First-principles data

compound	symmetry	case	method	remark	result	observed
CuPt5	Cmmm	-	EAM (force field)	-	Hill-averaged shear modulus GH 74.54 GPa; isotropic Young's modulus in the Voigt–Reuss–Hill (VRH) scheme 205.1 GPa; Poisson's ratio νH in the Hill approximation 0.376; polycrystalline longitudinal elastic wave velocity vl 4.312 km/s; aggregate shear-wave velocity VS 1.925 km/s; elastic-constant Debye temperature TD 266.4 K	-
VW2Ta5C8	Cm	neutral carbon vacancy (Vac_C) (next to 3 Ta and 3 W), 48 atoms/cell	r2SCAN+SOC	-	electronic DOS in a window of about ±0.4 eV centered on the Fermi energy 0.340 states/eV per atom	-
PtLa2Ba(11-20)	R-3m	slab thickness = 4.2 Å	r2SCAN+SOC	-	E_vac − EF 2.56 eV	-
TiCuNaF6	P312	-	mBJ	doubtful	mh* (harmonic average over directions) 7.345 m_0	-
Ni8Co4Mn(100)	C2/m	slab thickness = 11.7 Å	DFT-HSE06	-	net spin moment 1.39 μ_B/atom	-
In6NPAs4	Pm	Se substituting for As (site 2 of 4), 1 in 8	r2SCAN+D3(BJ)+SOC	-	substitution energy -0.35 eV	-
TiHf2N2(001)	C2/m	slab thickness = 5.6 Å	DFT-r2SCAN	-	mean nearest-neighbour (NN) spacing 2.021 angstrom; vertical distance between the film's topmost and bottommost nuclei 4.271 angstrom; minimum nearest-neighbour distance 1.909 angstrom	-
Ti2Sn2SSe7	Cm	sheet, 1 layer	rVV10	-	theoretical band-gap energy 0.00 eV	-
Pt2TaSe3Te3(010)	Cm	slab thickness = 7.7 Å	DFT-PBEsol	-	electron affinity (EA) 4.84 eV	-
TaTi2Ge(110)	P4/mmm	slab thickness = 4.7 Å	r2SCAN+SOC	-	electronic DOS in a window of about ±0.2 eV centered on the Fermi energy 1.298 states/eV per atom	-
rubidium tetrachloroaurate(III)	C2/c	-	DFT-PBEsol	-	theoretical width of the largest electronic gap close to EF 2.008 eV; theoretical HOMO-LUMO gap 2.008 eV	optical gap = 2.37 eV (layered ABX4 type, monoclinic, powder absorption spectroscopy)
Hf2Ta3Nb2C7	I4mm	N substituting for C (site 6 of 7), 2.86% N	DFT-r2SCAN	-	cell length a 3.190 angstrom; c-axis lattice parameter 31.61 angstrom; doped-site bond distance d_avg, averaged over the 6 nearest neighbours 2.283 angstrom; relative change in volume per atom -0.102 %	-
Pt3Al	Pm-3m	Si substituting for Pt, 4.17% Si	DFT-r2SCAN	-	cell length a 3.885 angstrom; doped-site bond distance d_avg, averaged over the 12 nearest neighbours 2.713 angstrom; relative change in volume per atom -0.503 %	-
Rh2TiSi(100)	I4/mmm	slab thickness = 3.9 Å	DFT-r2SCAN	-	E_vac − EF 4.12 eV	-
ZnSiAsP	I212121	-	DFT-PBEsol	-	Hill-averaged shear modulus GH 49.29 GPa; isotropic Young's modulus in the Voigt–Reuss–Hill (VRH) scheme 123.5 GPa; excess enthalpy over a mechanical mixture of I-42d ZnSiP2 and I-42d ZnSiAs2 8.183 meV per atom; Poisson's ratio νH in the Hill approximation 0.253; polycrystalline longitudinal elastic wave velocity vl 6.003 km/s; aggregate shear-wave velocity VS 3.451 km/s	-
RbMgBiCl6	P312	neutral Ar interstitial, 27-atom cell	DFT (LDA)	-	theoretical width of the largest electronic gap close to EF 3.571 eV; theoretical HOMO-LUMO gap 3.571 eV	-
ZnAgCuSiS4	I-4	-	DFT-PBEsol	-	average volume per atom 18.8 Å³/atom	-
PbCdI4	C2/m	-	HSE06+D3	-	theoretical smallest valence-to-conduction band gap at the same k-point 3.338 eV; mh* (harmonic average over directions) 0.999 m_0	-
CuPd2Hf(100)	Pmmn	slab thickness = 9.1 Å	DFT-r2SCAN	-	surface energy γ 1.73 J/m2	-
W3NbCN3	P-6m2	molybdenum substituting for tungsten (Mo_W), 1 out of 9	DFT (LDA)	-	electronic DOS in a window of about ±0.4 eV centered on the Fermi energy 0.351 states/eV per atom	-
SnSSe	C2/m	two-dimensional (2D) nanosheet, 1-layer-thick film	HSE06+D3	-	electron affinity (EA) 5.06 eV	-
NbNi3	P63/mmc	-	DFT-HSE06	-	average volume per atom 11.9 Å³/atom	NbNi3 (Pmmn): volume = 12.32 Å³/atom (diffraction)
Ga4V2Zr(101)	I4/mmm	slab thickness = 12.0 Å	HSE12s	-	electronic DOS in a window of about ±0.2 eV centered on the Fermi energy 0.362 states/eV per atom	-
Ga2IrO6	-	slab model of the (010) surface, ~10 Å thick, indexed on the ordered crystal's axes	DFT-HSE06	-	theoretical band-gap energy 0.00 eV	-
CuNi(001)	I41/amd	slab thickness = 15.7 Å	EAM (force field)	-	surface energy γ 2.70 J/m2	-
Hg2ZnSeTe2	C2	-	AM05	doubtful	mh* (harmonic average over directions) 0.620 m_0	-
Te3As4	R-3m	neutral arsenic vacancy (V_As) (6-fold site), 49 atoms/cell	rVV10	doubtful	electronic DOS in a window of about ±0.4 eV centered on the Fermi energy 0.327 states/eV per atom	-
Al3Pt2	P-3m1	-	mBEEF	-	electronic DOS in a window of about ±0.4 eV centered on the Fermi energy 0.184 states/eV per atom	-
BiAlS2	C2/m	tin substituting for aluminum (Sn_Al), 1 out of 8	DFT-r2SCAN	-	cell length a 6.172 angstrom; b 3.536 angstrom; c-axis lattice parameter 8.509 angstrom; doped-site bond distance d_avg, averaged over the 6 nearest neighbours 2.539 angstrom; relative change in volume per atom 2.541 %	-
Zn2PAt	I-42d	(110) surface, 6.3 Å film	DFT-PBEsol	-	IP 5.80 eV	-
GaIr7	Fm-3m	-	optB88-vdW	-	electronic DOS in a window of about ±0.4 eV centered on the Fermi energy 0.842 states/eV per atom	-
AlIr2HfSr	I-4m2	neutral strontium vacancy (V_Sr), relative to the pure elements, supercell of 25 atoms	r2SCAN+SOC	doubtful: it includes the strain energy of another functional's geometry	ΔEf 3.43 eV	-